{"formula": "HfPd3", "sg": "No. 221", "xc": "PBEsol", "volume [Å³/atom]": 15, "expt.": "HfPd3 (P63/mmc): volume = 15.57 Å³/atom (diffraction)"}
{"formula": "V4Cr", "sg": "No. 166", "xc": "PBEsol", "density of states within about 0.4 eV of the Fermi level [states/eV per atom]": 1.330}
{"formula": "ScZr3P2", "sg": "I4mm", "xc": "PET-OMAD-S (machine-learned potential)", "elastic constant C44 [GPa]": 70.34, "highest zone-centre vibration of the computed cell [cm⁻¹]": 327.4, "Poisson's ratio (Hill average)": 0.281, "longitudinal speed of sound in a polycrystal [km/s]": 5.996, "transverse speed of sound in a polycrystal [km/s]": 3.307, "elastic Debye temperature [K]": 418.3}
{"formula": "Zr4MnFeZn2", "sg": "No. 123", "case": "SL with (m, n) = (1, 1)", "xc": "r2SCAN", "formation energy [eV/atom]": -0.1}
{"formula": "Mg2Ag3In", "sg": "No. 164", "xc": "LDA", "density of states within about 0.4 eV of the Fermi level [states/eV per atom]": 0.231}
{"formula": "CsNaZn2As2", "sg": "No. 99", "xc": "PBEsol", "formation energy [eV/atom]": -0.4}
{"formula": "Fe6AlCd", "sg": "No. 200", "case": "SL with (m, n) = (1, 1)", "xc": "MACE-MPA-0 (machine-learned potential)", "formation energy [eV/atom]": 0.1}
{"formula": "TiPdSi", "sg": "No. 62", "xc": "M06-SX", "calculated band gap [eV]": 0.0}